crystal; symmetry; case; experiment; theory; remark; result
TlHF2; R-3m; -0.5% uniaxial strain parallel to [0001]; -; DFT (r2SCAN); -; static permittivity 21.0
MgSc2Hf; P4/mmm; -; -; PET-MAD-S 1.6 (machine-learned potential); without LO-TO splitting; top optical phonon 223 cm-1
NbCuIn2; P4/mmm; -; -; MACE-MPA-0 (machine-learned potential); -; "shear modulus (Hill average) 61.37 GPa; Young's modulus (Hill average) 157.7 GPa; elastic constant C11 169.4 GPa; elastic constant C12 76.41 GPa; elastic constant C13 106.0 GPa; elastic constant C33 199.2 GPa"
ZrHfN2; R-3m; using the YHfN2 cell parameters; -; hybrid DFT (HSE06); -; computed band gap 0.00 eV
CaCuRuGe2; I-4m2; -; -; hybrid DFT (HSE06); -; energy of formation -0.41 eV/atom
Ba2SnO4; Fddd; -; -; r²SCAN+rVV10; doubtful; hole mass (harmonic mean over directions) 1.913 m_e
YRh2Ga3; P6/mmm; -; -; DFT (PBEsol); -; bulk modulus 141 GPa
TiO; P-6m2; -; TiO (Fm-3m): volume = 9.89 Å³/atom (diffraction); DFT (r2SCAN); -; volume 9.6 Å³/atom